Simulation summary

1. SrSbAs (Cmcm): DFT-PBEsol average volume per atom 27.9 Å3/atom
2. Ga7PSb6 (I-4m2): MACE-MPA-0 (machine-learned potential) formation energy per atom -0.17 eV per atom
3. Cu2TlAlSe2S2 (P1): DFT (r2SCAN) D_calc 5.515 g cm⁻³, mean distance to the closest neighbouring atom 2.355 angstrom, a-axis length 5.588 angstrom, lattice parameter b 5.596 angstrom, c lattice constant 6.822 angstrom, mean separation ⟨d⟩ between selenium and its 4 closest neighbors 2.495 angstrom
4. HfHgLaAs3 (P2_1/m): HISS N(E) within ~0.4 eV of E_F 0.165 states/eV per atom
5. 1T-titanium disulphide, +3.6% shear strain between [1-100] and [11-20]: rVV10 wavenumber of the lowest-lying optical phonon at the Brillouin zone centre (negative if imaginary) 104.0 cm-1
6. PbBeSb2 (I-42d), -1% biaxial strain in the (100) plane: r²SCAN-L N(E) within ~0.2 eV of E_F 0.120 states/eV per atom, energy relative to the unstrained structure 1.261 meV per atom, average in-plane stress (tensile positive) -0.701 GPa
7. La2Bi2O4SeS (Pm): DFT-PBEsol formation energy per atom -2.06 eV per atom
8. InAl3NP2As (Pm): GFN1-xTB (tight binding) average volume per atom 19.9 Å3/atom
9. cesium hexabromotellurate(IV) (I4/mmm): B3PW91 calculated electronic band gap 3.21 eV; vs experiment: Cs2TeBr6 (Fm-3m): optical gap 2.2 eV (optical)
10. Cu2La2SbP (P-6m2): DFT-PBEsol formation energy per atom -0.86 eV per atom
11. Ga6Si5 (R-3c): hybrid DFT (HSE06) bulk modulus B 80 GPa
12. InHBrI (R3m): DFT (LDA) formation energy per atom -0.48 eV per atom
13. Al6As5Sb (P3m1): DFT-PBEsol (remark: without LO-TO splitting) highest Γ-point phonon frequency 380 cm-1
14. PtTa3N (Pm-3m), on the lattice of V3PtN: DFT-PBEsol N(E) within ~0.2 eV of E_F 0.581 states/eV per atom
15. Al4GaP5 (I-4m2): DFT (r2SCAN) second-order elastic constant C13 66.37 GPa, second-order elastic constant C33 137.8 GPa, second-order elastic constant C44 68.41 GPa, ν (Hill average) 0.255, empirical Vickers hardness estimate 8.030 GPa, polycrystalline longitudinal sound velocity 7.731 km s⁻¹
16. Ru4Al3Ge (Im-3m): DFT-PBEsol bulk modulus B 231 GPa
17. GaMg3La4 (R-3m): hybrid DFT (HSE06) wavenumber of the lowest-lying optical phonon at the Brillouin zone centre (negative if imaginary) 63.53 cm-1
18. ZrBaN2 (P4/nmm): DFT-PBEsol average volume per atom 17.8 Å3/atom
19. cobalt metal (R-3m): hybrid DFT (HSE06) (remark: doubtful: the run may have ended in a false, metastable or unconverged electronic or spin state) wavenumber of the lowest-lying optical phonon at the Brillouin zone centre (negative if imaginary) 29.65 cm-1
20. AlGaB3N5 (R3m): r²SCAN+rVV10 calculated direct gap E_g,dir 3.901 eV
21. CoZn3N (P4/mmm): HSE12s largest atomic spin magnetic moment 2.228 Bohr magnetons
22. PtHf3Se8 (P-3m1), +1.6% biaxial strain in the (0001) plane: HSEsol+SOC calculated electronic band gap 0.70 eV
23. Li4SSe (P4/mmm): DFT-PBEsol average volume per atom 16.3 Å3/atom
24. PbIn2Br6 (R3): DFT-PBEsol bulk modulus B 10 GPa
25. MgZnSn2O6 (Imm2): B3LYP average volume per atom 17.1 Å3/atom
26. Ga2In4As3Sb3 (P3m1): PET-MAD-S 1.6 (machine-learned potential) wavenumber of the lowest-lying optical phonon at the Brillouin zone centre (negative if imaginary) 25.66 cm-1
27. AlBAs2 (R3m), -3% uniaxial strain along [1-100]: DFT (r2SCAN) wavenumber of the lowest-lying optical phonon at the Brillouin zone centre (negative if imaginary) 93.34 cm-1
28. BiBaO2I (I4mm), +4.5% shear strain between [100] and [001]: SevenNet-0 (machine-learned potential) energy relative to the unstrained structure -0.096 meV per atom, shear component of the stress tensor 0.004 GPa
29. Hg2Mg2S3Se (Pmm2), on the lattice of Cd2Mg2S3Se: AM05 calculated direct gap E_g,dir 0.904 eV
30. BaAg2Cl8 (I422): DFT (r2SCAN) wavenumber of the lowest-lying optical phonon at the Brillouin zone centre (negative if imaginary) 30.93 cm-1
31. TiFeIrIn (F-43m): MACE-MPA-0 (machine-learned potential) maximum zone-centre phonon frequency ω_max of the modelled cell 220.3 cm-1
32. HgCd7S8 (P3m1): DFT-PBEsol (remark: doubtful) mean electronic dielectric constant ε_∞ 6.849, average lattice thermal conductivity at 300 K 4.546 W m-1 K-1, phonon thermal conductivity perpendicular to the c-axis at 300 K 5.427 W m-1 K-1, κ_L,c(300 K) 2.785 W m-1 K-1, average lattice thermal conductivity of the isotopically pure crystal at 300 K 4.705 W m-1 K-1, static refractive index n(0) averaged over directions 2.617